DFT results

hexagonal MoSeTe (No. 187), -1% biaxial strain parallel to (0001) / GW (G0W0 from PBE) (remark: doubtful) / calculated direct band gap: 0.965 eV
3C-silicon carbide (No. 216), +3% strain applied along the [110] axis / DFT-LDA / calculated direct band gap: 4.224 eV; vs lab value: unstrained SiC (cubic, F-43m): smallest direct gap = 6.0 eV (300 K)
orthorhombic Ta2O5 (tantalum pentoxide) (No. 25), -3.6% strain applied along the [010] axis / GLLB-SC / calculated direct band gap: 4.921 eV; vs lab value: unstrained Ta2O5 (Amm2): band gap = 4.0 eV (powder, diffuse reflectance)
NiAs-type MgSe (P63/mmc) / GW (G0W0 from PBE) / calculated direct band gap: 3.573 eV; vs lab value: MgSe (zinc blende, F-43m): band gap = 4.05 eV (300 K)
As2Se3, sheet / GLLB-SC / calculated direct band gap: 1.452 eV
GaAs (gallium arsenide) / DFT-LDA / calculated direct band gap: 0.452 eV; vs lab value: band gap = 1.43 eV (bulk)
monoclinic Zr4S3Se3Te2 (No. 6) / SCAN (remark: doubtful: the gap is so narrow that the bands may be crossed or inverted) / calculated direct band gap: 0.240 eV
fergusonite yttrium niobate (No. 15), under uniaxial strain of +2.25% in the [001] direction, other dimensions fixed / HSE06@PBE / calculated direct band gap: 5.744 eV; vs lab value: unstrained YNbO4 (C2/c): band gap = 4.1 eV
rhombohedral BiCu3S3 (No. 148) / PBE+D3 / calculated direct band gap: 0.702 eV; vs lab value: BiCu3S3 (P212121): smallest direct gap = 1.18 eV (film, 80 K, optical absorption onset)
monoclinic Mg5ZnO6 (No. 10) / DFT (PBEsol) / calculated direct band gap: 3.506 eV
CsPbBr2Cl (P4/mmm) / PBEsol0 / calculated direct band gap: 3.201 eV; vs lab value: CsPbBr2Cl (alloy, Pnma): band gap = 2.59 eV
trigonal WSeTe (No. 156) / HSE06 hybrid DFT / calculated direct band gap: 1.096 eV
MoS2, sheet, +1.5% uniaxial strain in its plane, at right angles to a shortest lattice vector, other dimensions held / WC / calculated direct band gap: 1.603 eV
alpha-cesium lead iodide, P = 1 GPa / HSE06@PBE / calculated direct band gap: 1.538 eV
rhombohedral GaSc3O6 (No. 148), P = 3 GPa / HSE06 hybrid DFT / calculated direct band gap: 6.279 eV
trigonal Cd3S2Se (No. 164) / HSE06+D3(BJ) / calculated direct band gap: 1.423 eV